| crystal | symmetry | case | measured | method | result |
|---|---|---|---|---|---|
| pseudobrookite CoTi2O5 | - | u: 11.0, double counting: following, bands: r2scan, kelvin: 600, wavelength: 633 | - | r²SCAN+DMFT at 600 K with U = 11 eV and no U on the anions | paramagnetic gap from the DMFT optics calculation 2.6 eV; DMFT reflectance at 633 nm 16 %; absorption coefficient at a wavelength of 633 nm from dynamical mean-field theory 0.0 per μm; photon energy at α = 5 × 10⁴ cm⁻¹ for an insulator in DMFT 3.2 eV; solar-weighted absorptance of the 200-nm-thick insulator film from dynamical mean-field theory 7.2 % |
| TiNbRe2 | Fm-3m, cubic | - | - | the Boltzmann equation for a metal (on r²SCAN's electron-phonon coupling, with PBEsol's spin-orbit correction) | electron λ_mfp (300 K, r2SCAN, any SOC correction applied) 15.5 nm; phonon-limited electrical resistivity at 300 K 6.70 μΩ-cm; 300 K resistivity of 8-nm-wide square nanowires from r2SCAN, corrected for spin-orbit interaction where applicable 20.3 μΩ-cm; electron Drude lifetime τ_D at T = 300 K from r2SCAN, with spin–orbit correction if any 19.2 fs; ratio of worst-direction to best-direction resistivity in r2SCAN, after any SOC correction 1.00; minimum over directions of the phonon-limited resistivity ρ at 300 K (r2SCAN, with SOC correction if any) 6.70 μΩ-cm |
| W2C | P-31m, trigonal | - | - | DFT-r2SCAN | V/N 12.5 Å^3/atom |
| VFe2B4 | Immm, orthorhombic | - | - | DFT-r2SCAN | shear modulus μ 202 GPa; Young's modulus of elasticity 474 GPa |
| CaNb2O4 | Pbcm | - | - | r²SCANh | static dielectric constant 11.4 |
| Co4Ni7Cu | P-3m1, trigonal | - | - | r²SCAN, quasi-harmonic to first order | r²SCAN orientation-averaged coefficient of linear thermal expansion at 300 K 11.8 ×10⁻⁶ K⁻¹; r²SCAN mean coefficient of linear thermal expansion (CLTE) between 300 and 1000 K 12.6 ×10⁻⁶ K⁻¹; average Grüneisen parameter at 300 K (r2SCAN) 2.02; constant-volume thermal pressure coefficient at 300 K from the r2SCAN functional 7.43 MPa/K |
| stannite Cu2ZnSiTe4 | I-42m | - | - | DFT-r2SCAN | highest principal lattice thermal conductivity (LTC) at 300 K from an r2SCAN phonon BTE calculation 9.29 W/mK |
| LiYP4O12 | C2/c, monoclinic | - | - | r²SCAN+rVV10 | magnetic moment per atom 0.00 Bohr magnetons per atom |
| GaBr | Cmcm, orthorhombic | - | - | r²SCAN+rVV10 | V/N 26.4 Å^3/atom |
| Zr4CN | I41md, tetragonal | - | - | DFT-r2SCAN | 300 K resistivity of 8-nm-wide square nanowires from r2SCAN, corrected for spin-orbit interaction where applicable 51.7 μΩ-cm; electron Drude lifetime τ_D at T = 300 K from r2SCAN, with spin–orbit correction if any 10.5 fs; Ziman resistivity ρ_e-ph at T = 77 K (r²SCAN plus SOC correction, if any) 4.56 μΩ-cm; Drude plasma energy at the r2SCAN level, with any correction for the spin-orbit interaction 3.31 eV; temperature coefficient of resistivity (TCR) due to electron-phonon scattering at 300 K 0.411 % per K; ratio of worst-direction to best-direction resistivity in r2SCAN, after any SOC correction 1.22 |
| Na4SnO4 | P-1, triclinic | - | - | DFT-r2SCAN | compression modulus 54 GPa |
| Na2TiNbSi2O8(PO4) | Cc | - | - | PBE0 | V/N 12.9 Å^3/atom |
| beta-V2O5 | P21/m | - | V2O5 (Pmmn): smallest direct gap = 2.3 eV (powder, diffuse reflectance) | DFT-HSE06 | computed minimum direct band gap 3.21 eV |
| Ag5B3 | I4/mcm, tetragonal | (100) face | - | DFT-r2SCAN | workfunction 4.39 eV |
| ScMg2Zn | I4/mmm, tetragonal | - | - | DFT-r2SCAN | V/N 20.2 Å^3/atom |
| Nb13Pd3 | Amm2, orthorhombic | (001) face | - | DFT-r2SCAN | surface formation energy 2.24 J/m2 |